Computed values

Formula; Symmetry; System; Method; Remark; Result; observed
Fe2CaBa3O9; P-3m1, No. 164; neutral antisite Ca on the Ba sublattice (CaBa) (site 1 of 2), 30-atom cell; r2SCAN+rVV10; -; "calculated widest gap near the Fermi level 1.021 eV; calculated gap between filled and empty levels 1.021 eV"; -
Cd3Zn3S2Se4; Pm; Te substituting for S (next to 2 Cd and 2 Zn), 1 in 4; r2SCAN+rVV10; -; "calculated widest gap near the Fermi level 1.126 eV; calculated gap between filled and empty levels 1.126 eV"; -
GaIn2Se3; C2/m, No. 12; neutral In vacancy defect (VIn) (next to 1 In and 3 Se), 36-atom cell; HSE03; doubtful; calculated widest gap near the Fermi level 0.686 eV; -
β-Al2TiO5; Cmcm; Sn substituting for Al, 1 in 12; AM05; -; "calculated widest gap near the Fermi level 3.089 eV; calculated gap between filled and empty levels 0.000 eV"; -
ordered Mg0.2Hg0.6Zn0.2Te; Cm, No. 8; neutral Hg vacancy defect (VHg) (site 1 of 3), 30-atom cell; r²SCAN; -; "calculated widest gap near the Fermi level 0.467 eV; calculated gap between filled and empty levels 0.000 eV"; -
AlInZnTe4; I-4, No. 82; -; GAM; -; "calculated widest gap near the Fermi level 1.262 eV; calculated gap between filled and empty levels 1.262 eV"; -
Bi2HgRb2Cs2; R-3m, No. 166; Sb atom occupying a Bi lattice site (SbBi), 12.5% Sb; GW (G₀W₀@r2SCAN); -; "calculated widest gap near the Fermi level 1.070 eV; calculated gap between filled and empty levels 1.070 eV"; -
ordered ZnS0.625Se0.375; Pmm2, No. 25; -; r2SCAN+D3(BJ); -; "calculated widest gap near the Fermi level 2.095 eV; calculated gap between filled and empty levels 2.095 eV"; -
orthorhombic-II HfO2; -; Ni atom occupying a Hf lattice site (NiHf), 1 in 8; HSE; -; "calculated widest gap near the Fermi level 2.735 eV; calculated gap between filled and empty levels 2.386 eV"; undoped HfO2 (phase not stated): band gap = 5.5 eV (approximate)
PbFCl-type CaHCl; P4/nmm; Lu substituting for Ca, 1 in 8; HISS; -; "calculated widest gap near the Fermi level 4.556 eV; calculated gap between filled and empty levels 0.812 eV; net spin moment of the cell 1 μB; largest spin moment on one atom 0.177 μB"; -
Fr2AsP2; Fmmm, No. 69; neutral antisite P on the As sublattice (PAs), 30-atom cell; DD-r2SCANH; -; "calculated widest gap near the Fermi level 1.803 eV; calculated gap between filled and empty levels 1.803 eV"; -
ZrCuKSe3; Cmcm, No. 63; Bi atom occupying a Se lattice site (BiSe) (3-fold site), 1 in 18; r²SCAN; -; "calculated widest gap near the Fermi level 0.214 eV; calculated gap between filled and empty levels 0.000 eV"; undoped ZrCuKSe3 (Cmcm): band gap = 0.9 eV (powder, diffuse reflectance)
SiC2N4; Pn-3m, No. 224; Ni atom occupying a C lattice site (NiC), 1 in 16; LDA; -; "calculated widest gap near the Fermi level 2.976 eV; calculated gap between filled and empty levels 1.276 eV"; -
gamma-InSe; R3m; Al substituting for In (site 2 of 2), 7.14% Al; LDA; -; "calculated widest gap near the Fermi level 0.339 eV; calculated gap between filled and empty levels 0.339 eV"; undoped InSe (γ, R3m): band gap = 1.25 eV (single crystal, 298 K, PL peak energy, exfoliated multilayer flake about 20 nm thick, photoluminescence)
GaAl2P2Sb; Cm; neutral Ga interstitial, 54-atom cell; GGA-PBEsol; -; "calculated widest gap near the Fermi level 0.693 eV; calculated gap between filled and empty levels 0.000 eV"; -
Hg2MgS3; Imm2, No. 44; Ga atom occupying a Hg lattice site (GaHg), 1 in 10; GGA-PBEsol; -; "calculated widest gap near the Fermi level 0.629 eV; calculated gap between filled and empty levels 0.000 eV"; -
ferroelectric TaLiO3; R3c, No. 161; Be atom occupying a Li lattice site (BeLi), 1 in 8; r²SCAN; -; "calculated widest gap near the Fermi level 4.032 eV; calculated gap between filled and empty levels 0.000 eV"; undoped TaLiO3 (R3c): band gap = 4.6 eV
Y2CS; P63/mmc; As substituting for C, 1 in 8; HSE; -; "calculated widest gap near the Fermi level 0.480 eV; calculated gap between filled and empty levels 0.000 eV"; -
BiMnAsO5; P-1, No. 2; -; HSE; -; "calculated widest gap near the Fermi level 3.799 eV; calculated gap between filled and empty levels 3.799 eV; largest spin moment on one atom 4.403 μB"; -
RbO4Br; Pnma; neutral O vacancy (site 1 of 3), 48-atom cell; DD-RSH-CAM; -; "calculated widest gap near the Fermi level 8.457 eV; calculated gap between filled and empty levels 8.457 eV"; -
AgKF4; I4/mcm, No. 140; neutral Ag self-interstitial (Ag_i), 24-atom cell; DD-r2SCANH; doubtful; calculated widest gap near the Fermi level 2.573 eV; -
Sn3Pb4S4Se3; Cm, No. 8; neutral Sn vacancy defect (VSn) (site 3 of 3), 42-atom cell; rev-vdW-DF2; doubtful: the cells may differ in a second way, such as a distortion that only some of them made, so their differences needn't come from the stated change; "calculated widest gap near the Fermi level 0.357 eV; calculated gap between filled and empty levels 0.357 eV"; -
ordered ZnS0.5Se0.5; P1, No. 1; Al atom occupying a Zn lattice site (AlZn) (site 3 of 8), 1 in 16; HSE; -; "calculated widest gap near the Fermi level 2.515 eV; calculated gap between filled and empty levels 0.000 eV"; -
Ca4IrO6; R-3c; Sb substituting for Ir, 1 in 4; r2SCANh; -; "calculated widest gap near the Fermi level 2.952 eV; calculated gap between filled and empty levels 0.501 eV; net spin moment of the cell 2 μB; largest spin moment on one atom 0.925 μB"; -
ordered Ge0.6875Si0.3125; Cm, No. 8; P atom occupying a Ge lattice site (PGe) (site 8 of 11), 1 in 33; HSE; doubtful; calculated widest gap near the Fermi level 0.653 eV; -
Cu2CdSiS4; Pmn21; Cl substituting for S (site 1 of 3), 1 in 16; r²SCAN; -; "calculated widest gap near the Fermi level 1.165 eV; calculated gap between filled and empty levels 0.000 eV"; undoped Cu2CdSiS4 (orthorhombic, Pmn21): band gap = 2.45 eV
Pb7S3Se3Te; Cm, No. 8; neutral Se vacancy defect (VSe) (site 2 of 3), 42-atom cell; r²SCAN; -; "calculated widest gap near the Fermi level 0.679 eV; calculated gap between filled and empty levels 0.679 eV"; -
Ga5AlP6; Pmm2; -; HSE; -; "calculated widest gap near the Fermi level 2.298 eV; calculated gap between filled and empty levels 2.298 eV"; -
HfCuTlS3; Cmcm, No. 63; P atom occupying a S lattice site (PS) (3-fold site), 1 in 18; HSE; -; "calculated widest gap near the Fermi level 1.554 eV; calculated gap between filled and empty levels 0.000 eV"; -
TiBaAs2O8; P-3, No. 147; -; DD-RSH-CAM; -; "calculated widest gap near the Fermi level 6.675 eV; calculated gap between filled and empty levels 6.675 eV"; -
alpha-As2Te3; -; Cd atom occupying an As lattice site (CdAs) (6-fold site), 1 in 12; HSE06+D3(BJ); -; "calculated widest gap near the Fermi level 0.820 eV; calculated gap between filled and empty levels 0.000 eV"; undoped As2Te3 (monoclinic, C2/m): band gap = 1.0 eV (0 K)
SnZnSc2N4; Pm, No. 6; -; HSE; -; "calculated widest gap near the Fermi level 2.070 eV; calculated gap between filled and empty levels 2.070 eV"; -